Calculated properties

CaCl$_{6}$Cs$_{4}$ (R$\bar{3}$c, no. 167)
functional: r2SCAN+rVV10
mass density: 3.28 g/cm³
ΔE vs. competing phases: 10 meV/atom
cohesive energy (E$_{coh}$): 3.69 eV atom⁻¹

Pb$_{2}$Pt (I4/mcm, no. 140), (110)-oriented surface
functional: r2SCAN
surface energy: 0.39 J/m^2

Ca$_{3}$F$_{40}$NiTi$_{8}$ (P1, no. 1)
functional: PBEsol
modulus of rigidity: 11 GPa
modulus of elasticity in tension: 29 GPa

Al$_{2}$As$_{3}$Ga (Cc, no. 9), (13$\bar{3}$)-oriented surface
functional: r2SCAN
surface energy: 0.82 J/m^2

Ba$_{2}$CoO$_{4}$ (P2$_{1}$/c, no. 14)
functional: r2SCAN
net magnetic moment μ: 0.00 μB/atom

CdMg$_{2}$Te$_{3}$ (Cc, no. 9)
functional: G0W0 with spin-orbit coupling
calculated E$_{g}$: 2.97 eV

Ag16Ga8AlB7Se32 (I-4)
functional: HSE06
net magnetic moment μ: 0.00 μB/atom

CHf$_{2}$N$_{4}$ (P$\bar{3}$m1, no. 164), start: r²SCAN
functional: GW (G₀W₀@r2SCAN)
calculated E$_{g}$: 3.75 eV

Bi$_{4}$GeTe$_{7}$ (P$\bar{3}$m1, no. 164)
functional: r2SCAN+D4
E$_{form}$: -0.23 eV atom⁻¹
measured: formation enthalpy -191 kJ/mol (quantitative DTA)

La3FeO6 (Cmc21)
functional: HSE06
calculated E$_{g}$: 4.30 eV

calcite-type InBO3 (R-3c)
functional: r2SCAN, quasi-harmonic to first order
axial thermal expansivity (1/c)(dc/dT) at room temperature from the r2SCAN meta-GGA: 12.3 10⁻⁶/K

CaCu$_{3}$Pd$_{2}$ (Cmmm, no. 65)
functional: r2SCAN
mass density: 7.67 g/cm³
cohesive energy (E$_{coh}$): 4.01 eV atom⁻¹
electronic density of states at the Fermi level N(E$_{F}$): 0.28 per eV per atom

CeGeOZn (P4/nmm, no. 129), (101)-oriented surface
functional: r2SCAN
E$_{vac}$ − E$_{F}$: 4.32 eV

Ga$_{2}$O$_{7}$Si$_{2}$ (P2$_{1}$/c, no. 14)
functional: r2SCAN0
average volume per atom: 10.8 Å^3/atom

Au$_{2}$Y$_{3}$ (P4/mbm, no. 127)
functional: PBEsol
average volume per atom: 24.4 Å^3/atom
measured: volume 25.38 Å³/atom (293 K, diffraction)

KPaO3 (Pm-3m), (100) surface
functional: the study of adsorption in HSE06+D4 (starting from r2SCAN's structures)
HSE06-D4 adsorption energy of CO: -0.44 eV